Co<sub>3</sub>Ni<sub>2</sub>Si<sub>10</sub> in P-1, Fe dopant on a Ni site, 1 of 4 replaced by LDA => lattice constant a 3.740 Å, lattice constant b 6.474 Å, lattice constant c 8.363 Å, mean distance from the doped site to its 8 nearest neighbours 2.275 Å, change in volume per atom -0.074 %
CrB-type NiB, (001) slab, 7.5 Å thin film by LDA (remark: doubtful: it includes the strain energy of another functional's geometry) => surface energy 3.0 J/m²
Mg2ZnO3 in I4/mmm, N substituting for O (next to 2 Mg and 4 Zn), under +0.75% of biaxial strain in the (001) plane, 16.7% N by HSE => calculated widest gap near the Fermi level 3.058 eV, calculated gap between filled and empty levels 0.000 eV
BaMg<sub>2</sub>Bi<sub>2</sub> in P-3m1, Se dopant on a Bi site, 1 of 12 replaced by GGA-PBEsol => lattice constant a 4.842 Å, lattice constant c 8.103 Å, mean distance from the doped site to its 4 nearest neighbours 2.832 Å, change in volume per atom -1.161 %
monoclinic TcO<sub>2</sub>, (010) slab, 7.1 Å thin film by r²SCAN => density of states within about 0.2 eV of the Fermi level 0.557 states/eV per atom
HfSn<sub>3</sub>S<sub>8</sub> in P-3m1 by r2SCAN+D3(BJ) => volume 23 Å³ per atom
rhombohedral InSe, Zn dopant on an In site (site 1 of 2), 1 of 14 replaced by PET-OMAD-S+D3(BJ) (machine-learned potential) => substitution energy 0.3 eV
Ga<sub>2</sub>SbBi in R3m, neutral missing Ga atom (next to 3 Bi and 1 Sb), supercell of 28 atoms by r2SCAN+SOC => density of states within about 0.4 eV of the Fermi level 0.253 states/eV per atom
MoSSe in P6<sub>3</sub>mc by LDA => hole mass (harmonic mean over directions) 0.754 m_e
Al<sub>3</sub>P<sub>2</sub>As in I-4m2, (100) slab, 3.9 Å thin film by vdW-DF-C09 => electron affinity 3.7 eV
hexagonal La2O3 in P-3m1 by LDA => volume 16 Å³ per atom [lab value: La2O3 (Ia-3): volume = 18.62 Å³/atom (diffraction)]
ordered Ti<sub>0.5</sub>Zr<sub>0.5</sub>Si<sub>2</sub> in Pm by r2SCAN+rVV10 => density of states within about 0.4 eV of the Fermi level 0.249 states/eV per atom
CSi<sub>3</sub> in P3m1, B dopant on a Si site (next to 1 C), 1 of 27 replaced by GGA-PBEsol => substitution energy -1.1 eV
Pd, (10-10) film, ~14 Å thick, outermost Pd replaced by Ru by GGA-PBE => density of states within about 0.2 eV of the Fermi level 1.868 states/eV per atom, spin polarisation near the Fermi level -24.32 %, largest spin moment on one atom 1.534 μB
EuZn3 in Fm-3m by GGA-PBEsol (remark: doubtful) => density of states within about 0.2 eV of the Fermi level 0.800 states/eV per atom, spin polarisation near the Fermi level 64.28 %
In4TeSeS2 in Cm, #8, sheet, 1 layer by PBE0@PBE => calculated smallest direct gap 2.814 eV
hcp Al in P63/mmc, neutral N interstitial, 36-atom cell, from the pure elements by r²SCAN (remark: doubtful: it includes the strain energy of another functional's geometry) => formation energy -1.2 eV
Ca4Al6O13 in I-43m by GGA-PBE => lattice constant a 8.893 Å [lab value: a = 8.821 Å (powder diffraction)]
Cd<sub>3</sub>Zn<sub>2</sub>S<sub>3</sub>Se<sub>2</sub> in R3m, (11-20) slab, 6.1 Å thin film by r2SCAN+D3(BJ) => ionization potential 6.0 eV
HfSeTe in P3m1, sheet, 5-layer by LDA (remark: doubtful) => work function 5.1 eV
PbSnI<sub>6</sub> in R3, sheet, 1 layer thick by optB88-vdW => calculated smallest direct gap 0.852 eV
TiMoN in P31m by LDA => density of states within about 0.4 eV of the Fermi level 0.508 states/eV per atom
ordered Ge<sub>0.125</sub>Si<sub>0.875</sub> in P3m1 by GGA-PBEsol => lattice constant a 3.852 Å, lattice constant c 12.72 Å
brucite MgH2O2 in P-3m1, sheet, 2 layers by HSE06@PBE => calculated band gap 5.1 eV